{"formula": "AlGa3Se4TeS", "sg": "Pm", "xc": "r2SCAN meta-GGA", "theoretical electronic band gap [eV]": 2.13}
{"formula": "CaCl2-type PtO₂", "xc": "mTASK", "theoretical electronic band gap [eV]": 0.94, "lab value": "PtO2 (P-3m1): band gap 1.8 eV (nanostructure, quoted from Jin et al.)"}
{"formula": "A-type Y₂O₃", "sg": "P3̄m1", "case": "(101̄1) slab, 16.6 Å film", "xc": "HISS", "theoretical electronic band gap [eV]": 1.88, "lab value": "bulk Y2O3 (Ia-3): optical gap 5.61 eV (polycrystal, Tauc analysis of the UV absorption edge)"}
{"formula": "TaIrAl", "sg": "P6̄2m", "case": "(101̄0) slab, 19.3 Å film", "xc": "MVS", "theoretical electronic band gap [eV]": 0.00}
{"formula": "Pt5Ag", "sg": "Cmmm", "case": "(100) surface, 7.9 Å film", "xc": "vdW-DF-C09", "theoretical electronic band gap [eV]": 0.00}
{"formula": "Na₂CrO₄", "sg": "I4̄2m", "case": "(100) slab, 5.5 Å film", "xc": "HSE06 hybrid DFT", "theoretical electronic band gap [eV]": 4.72}
{"formula": "DyAgSn", "sg": "P6₃mc", "xc": "HSE06 hybrid DFT", "theoretical electronic band gap [eV]": 0.00}
{"formula": "SrCa₃Zn", "sg": "Cm", "case": "(010) slab, 8.2 Å film", "xc": "r2SCAN meta-GGA", "theoretical electronic band gap [eV]": 0.00}
{"formula": "AgCu₂Al₄", "sg": "R3̄m", "case": "(0001) slab, 15.3 Å film", "xc": "DFT (PBEsol)", "theoretical electronic band gap [eV]": 0.00}
{"formula": "AlGaS₂Te", "sg": "Cm", "xc": "r2SCAN meta-GGA", "theoretical electronic band gap [eV]": 0.17}
{"formula": "Ti₃RePd₁₀Cu₂", "sg": "Pmmm", "xc": "r2SCAN meta-GGA", "theoretical electronic band gap [eV]": 0.00}
{"formula": "CuZn₈", "sg": "I4/mmm", "case": "(110) slab, 11.4 Å film", "xc": "rMS-RPBEl", "theoretical electronic band gap [eV]": 0.00}
{"formula": "Mg₂ZnO₃", "case": "(001)-oriented film, about 13 Å thick ({100} on the underlying cubic axes), with Cd for the outermost Zn", "xc": "HLE17", "theoretical electronic band gap [eV]": 1.57}
{"formula": "SnHgSe₂", "sg": "R3m", "case": "2D form, 2 layers", "xc": "HSE06+D3(BJ)", "theoretical electronic band gap [eV]": 0.20}
{"formula": "Ca3IrAl3Si2", "case": "(10-10) film, about 12 Å thick (on the ordered crystal's own axes)", "xc": "HSEsol+SOC", "theoretical electronic band gap [eV]": 0.00}
{"formula": "Zr₆N₂O", "sg": "Pnnm", "xc": "HSE06 hybrid DFT", "theoretical electronic band gap [eV]": 0.00}